AsGa3InP3 (R3m), under biaxial strain of -1.5% in the (0001) plane, other dimensions fixed / evGW@r2SCAN / theoretical smallest direct gap 1.499 eV
cubic potassium tantalate, uniaxially strained by +2% along [111] / DD-r2SCANH / theoretical smallest direct gap 4.751 eV [experiment: unstrained KTaO3 (Pm-3m): smallest direct gap 4.35 eV (single crystal, spectroscopic ellipsometry)]
calcite CaCO3 (R-3c) / evGW0@r2SCAN / theoretical smallest direct gap 8.757 eV
Zn2Sn2As3Sb (C2) / HISS / theoretical smallest direct gap 0.869 eV / hole effective mass (harmonic mean over directions) 0.113 mₑ
C6Si5Ti (P3m1) / r2SCAN+SOC / theoretical smallest direct gap 1.727 eV
OS3Zn4 (Pmn21) / HSE06 / theoretical smallest direct gap 2.930 eV
Sr2SbCl (R-3m), on the lattice of Sr2AsCl / BEEF-vdW / theoretical smallest direct gap 0.944 eV
Ba4P2O (Cmce), +0.5% biaxial strain in the (001) plane / r2SCAN / theoretical smallest direct gap 1.262 eV
Ga2P2Sr (P63/mmc), in the unit cell of SrAl2P2 / evGW@r2SCAN / theoretical smallest direct gap 1.398 eV
CsF4O2OsRb (Cm) / HSE06 / theoretical smallest direct gap 3.187 eV
Ag2C3CuN3S3 (Cm), +2.4% equibiaxial strain in (001) / HSE12s / theoretical smallest direct gap 3.634 eV / ΔE vs. the undeformed cell 2.358 meV per atom / average in-plane normal stress (+ tensile, − compressive) 0.887 GPa
S3Se3Sn2Zr (P3m1) / HSE06+D3(BJ) / theoretical smallest direct gap 1.883 eV
AlCuMg2Se4 (I-42m) / HSE06 / theoretical smallest direct gap 2.715 eV
rhombohedral aluminum carbide, uniaxially strained by +2.4% along [11-20] / CAM-B3LYP / theoretical smallest direct gap 6.137 eV
HfN2Zn (I41/amd) / DD-r2SCANH / theoretical smallest direct gap 2.924 eV
Ge3SeSnTe3 (Pm), -0.5% equibiaxial strain in (001) / HISS / theoretical smallest direct gap 0.985 eV
Ba2SrS3 (Immm) / DD-PBE0 / theoretical smallest direct gap 3.950 eV
CsRbS2 (Imm2) / GAM / theoretical smallest direct gap 1.792 eV
Ag2MgSe4Si (Pmn21) / HSE06 / theoretical smallest direct gap 1.929 eV / hole effective mass (harmonic mean over directions) 0.873 mₑ / modulus of rigidity (Hill average) 15.48 GPa / Hill-averaged Young's modulus 41.93 GPa / isotropic Poisson ratio (VRH) 0.354 / polycrystalline longitudinal sound velocity 3.789 km/s
AgCl4Cs5 (I4/mmm), uniaxially strained by -0.8% along [001] / HSE06 / theoretical smallest direct gap 1.895 eV / ΔE vs. the undeformed cell 0.213 meV per atom / applied uniaxial stress (σ > 0 for tension) -0.189 GPa
TiRhAs (F-43m), +1% uniaxial strain along [111] / evGW@r2SCAN / theoretical smallest direct gap 1.862 eV
BaZnO2 (barium zincate) (Cmcm), -0.5% equibiaxial strain in (001) / HSE06 / theoretical smallest direct gap 3.919 eV / ΔE vs. the undeformed cell 0.251 meV per atom / average in-plane normal stress (+ tensile, − compressive) -1.161 GPa
vacancy-ordered double perovskite cesium hafnium chloride / HSE06 / theoretical smallest direct gap 5.590 eV [experiment: optical gap 5.6 eV (powder, photoluminescence excitation maximum of the intrinsic 375 nm emission)]
Ag2AuF6Na3 (C2/m), -1.6% equibiaxial strain in (001) / HSE06 / theoretical smallest direct gap 3.395 eV